Simulation summary

In6TeS5, sheet, +0.75% uniaxial strain along a shortest lattice vector; r²SCAN+rVV10 (remark: doubtful); conduction band minimum below the vacuum level 4.24 eV
Hg2SSe (Pmm2), on the lattice of Pb2SSe; vdW-DF2 (remark: doubtful); electronic density of states near the Fermi level (within about 0.2 eV) 0.103 states/eV per atom
tetragonal ZrNbC2 (P4/mmm, tetragonal); PBE+rVV10L; electronic density of states near the Fermi level (within about 0.2 eV) 0.321 states/eV per atom; average Fermi velocity 6.603 10⁵ m/s
tetragonal Hf3WO8 (P-4m2, tetragonal); PBEsol; formation energy from the elements -3.08 eV per atom
MoReSe4, sheet; SCAN; theoretical energy gap 0.00 eV
tetragonal YAl3Te4 (I422, tetragonal), constrained to the YIn3Te4 lattice; r2SCAN; average nearest-neighbour interatomic distance 2.960 Å; average distance from the Al site to the atoms in its nearest-neighbour shell 3.336 Å
monoclinic ordered VSnS3.5Se0.5 (Cm, monoclinic), spin polarization neglected; vdW-DF-cx; average volume per atom 21.8 Å³ per atom
3R-TaS2, at p = 1 GPa; r²SCAN+D3(BJ); electronic density of states near the Fermi level (within about 0.2 eV) 0.736 states/eV per atom; average Fermi velocity 2.740 10⁵ m/s
trigonal HfSi3C4 (P3m1, trigonal), at p = 5 GPa; LAK; harmonic mean of the directional hole effective masses 2.414 m_e
rutile SnO2 (P4_2/mnm, tetragonal), (001) biaxial strain, ε∥ = +3%, ε⊥ = 0; MACE-MPA-0 (machine-learned potential); ΔE vs. the undeformed cell 22.74 meV atom⁻¹; ⟨σ∥⟩ (tension positive) 8.879 GPa
tetragonal CuSn2ZnO4 (P4mm, tetragonal), at p = 2 GPa; rVV10; electronic density of states near the Fermi level (within about 0.2 eV) 0.237 states/eV per atom
Rb4Ca3CdCl12 (Im-3m), +1.5% uniaxial strain along [001], other dimensions held; LDA; ΔE vs. the undeformed cell 1.171 meV atom⁻¹; σ (uniaxial, tension positive) 1.038 GPa
AgO (I41/a); PET-OMat-S (machine-learned potential); average volume per atom 14.0 Å³ per atom [lab value: volume 13.31 Å³/atom (diffraction)]
tetragonal AgTlTe2 (I-4m2, tetragonal); r2SCAN; formation energy from the elements -0.05 eV per atom [lab value: formation enthalpy -71.51 kJ/mol, or -0.1853 eV/atom (298 K, EMF)]
monoclinic Mg5AgAuZn5 (Pm, monoclinic); PBEsol (remark: doubtful: the average over energy may be far from the value at the Fermi level itself, and can even change the other way); electronic density of states near the Fermi level (within about 0.4 eV) 0.325 states/eV per atom
orthorhombic Cs2AgTaS4 (Fddd, orthorhombic); HSE06@PBE; theoretical energy gap 3.67 eV